First-principles data

WC gives tetragonal AuPd [P4/mmm] (at the lattice parameters of AuCu) a N(E) within ~0.2 eV of EF of 0.719 states/eV per atom.
PBEsol predicts that Ni2InBi [Immm] has a N(E) within ~0.2 eV of EF of 0.652 states/eV per atom and an average Fermi velocity of 5.227 10⁵ m/s.
PBE gives Sn2Si5Ge [P3m1] (-1% uniaxial strain along [11-20]) a N(E) within ~0.2 eV of EF of 0.065 states/eV per atom.
LDA predicts that bct In has a N(E) within ~0.2 eV of EF of 0.442 states/eV per atom and an average Fermi velocity of 15.06 10⁵ m/s.
LDA gives monoclinic NiCu2Al [P2/m] (-0.5% (001) biaxial strain) a N(E) within ~0.2 eV of EF of 0.443 states/eV per atom and an average Fermi velocity of 5.455 10⁵ m/s.
r2SCAN gives trigonal CSi2 [P3m1] a N(E) within ~0.2 eV of EF of 0.160 states/eV per atom, a Hill-averaged shear modulus GH of 93.18 GPa, a modulus of elasticity (Hill average) of 230.9 GPa, a C11 of 257.7 GPa, a C12 of 32.94 GPa and a C13 of 102.7 GPa.
PBE gives hcp Ru [P63/mmc] a N(E) within ~0.2 eV of EF of 0.840 states/eV per atom, an average Fermi velocity of 6.330 10⁵ m/s, a Hill-averaged shear modulus GH of 199.6 GPa, a modulus of elasticity (Hill average) of 495.0 GPa, a C11 of 574.5 GPa and a C12 of 181.2 GPa. In the lab, it shows a shear modulus of 172.6 GPa, a Young's modulus of 414 GPa (hcp, 293 K, static), a C11 of 562.6 GPa (hcp, single crystal, 298 K, adiabatic) and a C12 of 187.2 GPa.
rVV10 predicts that AlGa [P4/mmm] (at 2 GPa) has a N(E) within ~0.2 eV of EF of 0.388 states/eV per atom and an average Fermi velocity of 14.62 10⁵ m/s.
r2SCAN gives orthorhombic Hg2PbSnS4 [Cmmm] a N(E) within ~0.2 eV of EF of 0.230 states/eV per atom.
PBE gives RhZr [Pm-3m] a N(E) within ~0.2 eV of EF of 0.967 states/eV per atom and an average Fermi velocity of 5.403 10⁵ m/s.
r2SCAN predicts that FeIr2Sn3 [Cmmm] has a N(E) within ~0.2 eV of EF of 0.548 states/eV per atom, a DOS spin polarization near EF of -5.73 % and a maximum local spin moment of 2.401 μB.
SCAN gives B2 TiCo (uniaxially strained by -2.25% along [111], zero transverse strain) a N(E) within ~0.2 eV of EF of 0.572 states/eV per atom, an average Fermi velocity of 4.460 10⁵ m/s, a DOS spin polarization near EF of 58.65 % and a maximum local spin moment of 1.314 μB.
r²SCAN+rVV10 gives NbPBr [P3m1] (on the lattice of NbAsBr) a N(E) within ~0.2 eV of EF of 0.961 states/eV per atom and an average Fermi velocity of 2.587 10⁵ m/s.
PBEsol gives Pt2PdNiSi4 [Pm] (-0.75% biaxial strain in the (001) plane) a N(E) within ~0.2 eV of EF of 0.269 states/eV per atom, a total energy per atom referenced to zero strain of 1.495 meV per atom and a direction-averaged in-plane stress σip (positive for tension) of -2.150 GPa.
PBE gives orthorhombic FePb3S4 [Cmmm] a N(E) within ~0.2 eV of EF of 0.447 states/eV per atom, a DOS spin polarization near EF of -97.53 % and a maximum local spin moment of 3.227 μB.
PBEsol gives NiAl [P63/mmc] a N(E) within ~0.2 eV of EF of 0.322 states/eV per atom, a direction-averaged Drude plasma frequency of 5.909 eV, a ħω_p,ab of 4.737 eV, an ωp ∥ c of 7.737 eV, a (ρλ)_avg over directions of 10.65 10⁻¹⁶ Ω m² and a resistivity–mean free path product in the basal plane of 14.70 10⁻¹⁶ Ω m².
PBEsol gives tetragonal PtCuAl4 [P4/mmm] a N(E) within ~0.2 eV of EF of 0.358 states/eV per atom.
LAK gives monoclinic CuInTe2 [C2/m] (+1% (100) biaxial strain) a N(E) within ~0.2 eV of EF of 0.604 states/eV per atom and an average Fermi velocity of 5.453 10⁵ m/s.
PBE gives hexagonal WNbS4 [P-6m2] ((0001)-plane biaxial strain: +1%, cell clamped out of plane) a N(E) within ~0.2 eV of EF of 0.426 states/eV per atom.
r2SCAN predicts that tetragonal Ta2VC3 [I4/mmm] (-0.75% (001) biaxial strain) has a N(E) within ~0.2 eV of EF of 0.368 states/eV per atom, a total energy per atom referenced to zero strain of 3.092 meV per atom and a direction-averaged in-plane stress σip (positive for tension) of -6.365 GPa.
LDA predicts that rhombohedral HfZrTiTe6 [R3] has a N(E) within ~0.2 eV of EF of 0.407 states/eV per atom.
r2SCAN gives rhombohedral NbMoCSi [R3m] (-3.6% (11-20) biaxial strain) a N(E) within ~0.2 eV of EF of 0.689 states/eV per atom, an average Fermi velocity of 3.971 10⁵ m/s, a total energy per atom referenced to zero strain of 29.63 meV per atom and a direction-averaged in-plane stress σip (positive for tension) of -10.16 GPa.
rev-vdW-DF2 gives hexagonal HfRuP [P-62m] a N(E) within ~0.2 eV of EF of 0.599 states/eV per atom.
r²SCAN+rVV10 gives Ir3Cd3AlAs [Pmm2] a N(E) within ~0.2 eV of EF of 0.485 states/eV per atom.
PBE predicts that monoclinic PtNi3Ge2Si2 [Pm] (+0.75% (001) biaxial strain) has a N(E) within ~0.2 eV of EF of 0.303 states/eV per atom, a total energy per atom referenced to zero strain of 1.099 meV per atom and a direction-averaged in-plane stress σip (positive for tension) of 1.771 GPa.
PBEsol gives tetragonal Fe2Pt3Ni3 [P4mm] (uniaxial strain ε = -1% along [001]) a N(E) within ~0.2 eV of EF of 0.879 states/eV per atom, a DOS spin polarization near EF of -54.11 %, a maximum local spin moment of 3.058 μB and a total energy per atom referenced to zero strain of 0.894 meV per atom.
PW91 gives cubic ZrN (uniaxial strain ε = +1% along [110]) a N(E) within ~0.2 eV of EF of 0.336 states/eV per atom, an average Fermi velocity of 10.12 10⁵ m/s, a total energy per atom referenced to zero strain of 1.088 meV per atom and a uniaxial tensile stress (negative in compression) of 3.075 GPa.
AM05 gives orthorhombic ordered ZrSi0.5Ge0.5 [Pmn2_1] (-3% (001) biaxial strain) a N(E) within ~0.2 eV of EF of 0.271 states/eV per atom.
PBEsol predicts that rhombohedral Al2NP [R-3m] (uniaxial strain ε = +0.75% along [1-100]) has a N(E) within ~0.2 eV of EF of 0.206 states/eV per atom, an average Fermi velocity of 8.186 10⁵ m/s, a total energy per atom referenced to zero strain of 0.003 meV per atom and a uniaxial tensile stress (negative in compression) of 0.263 GPa.
rev-vdW-DF2 gives hexagonal MoReS4 [P-6m2] a N(E) within ~0.2 eV of EF of 0.608 states/eV per atom.
RPBE predicts that monoclinic PtRhCu2 [C2/m] has a N(E) within ~0.2 eV of EF of 0.948 states/eV per atom and an average Fermi velocity of 3.852 10⁵ m/s.
revTPSS gives tetragonal Hf2Rh [I4/mcm] a N(E) within ~0.2 eV of EF of 1.352 states/eV per atom.